Simulation summary

r2SCAN run on Co3Ga (P63/mmc) finished: computed energy band gap = 0.0 eV
r2SCAN run on Al3C2N (P2/m) finished: computed energy band gap = 0.8 eV
r²SCAN+rVV10 run on SbSe2 (C2/m, No. 12) finished: computed energy band gap = 0.9 eV
r²SCAN+rVV10 run on Co2La2S5 (R-3m, No. 166) finished: computed energy band gap = 0.7 eV
GW (G0W0 from r²SCAN) run on CdK4Rb2P2Te (R-3m, No. 166), start: r²SCAN finished: computed energy band gap = 2.2 eV
r2SCAN run on IrSc2SrO6 (Pc, No. 7) finished: computed energy band gap = 0.0 eV
r2SCAN run on BaCr2SnS5 (I4/mmm) finished: computed energy band gap = 0.0 eV
r2SCAN run on SrTaSO7 (C2/m) finished: computed energy band gap = 2.6 eV
HSE06 run on magnesium difluoride (Pn-3m, No. 224) finished: computed energy band gap = 8.6 eV; vs measured: MgF2 (P42/mnm): optical gap 11.8 eV (single crystal)
r2SCAN run on HfFeMnN3 (C2/m, No. 12) finished: computed energy band gap = 0.2 eV
G0W0 with spin-orbit coupling run on CsSrSb (P4/nmm) finished: computed energy band gap = 2.4 eV
DD-r²SCANH with spin-orbit coupling run on strontium zirconium oxide (R-3, No. 148) finished: computed energy band gap = 7.5 eV
GW (G0W0 from r²SCAN) run on Rb6As2TeSe3S4 (P21/m) finished: computed energy band gap = 3.5 eV
HSE06+D3 run on MoCrF7 (P-1, No. 2) finished: computed energy band gap = 2.2 eV
r²SCAN+rVV10 run on Nb2Ag2S5 (C2/m, No. 12) finished: computed energy band gap = 0.0 eV
r2SCAN run on Ta2NdRbO6 (P1, No. 1) (remark: 4f levels left out) finished: computed energy band gap = 0.0 eV
HSE06 run on MgBe2N2 (P-3m1) finished: computed energy band gap = 5.4 eV
HSE06 run on aluminium oxide (Pbcn, No. 60) finished: computed energy band gap = 7.5 eV; vs measured: Al2O3 (phase not stated): band gap 9.0 eV
HSE06 run on Tl5Gd3O12 (P-3m1) finished: computed energy band gap = 0.0 eV
r2SCAN run on NaSrTiRuO6 (I-4) finished: computed energy band gap = 0.1 eV
r2SCAN run on Sr2Zn2SiN4 (P-1) finished: computed energy band gap = 1.0 eV
r2SCAN run on Ni6Co2YLaB2 (P6/mmm, No. 191) finished: computed energy band gap = 0.0 eV
HSE06 run on SrTe (P4/nmm) finished: computed energy band gap = 1.7 eV; vs measured: SrTe (Fm-3m): smallest direct gap 3.6 eV (optical spectroscopy)
r²SCAN+U run on DyV8O12 (I41/amd) (remark: 4f levels left out) finished: computed energy band gap = 0.3 eV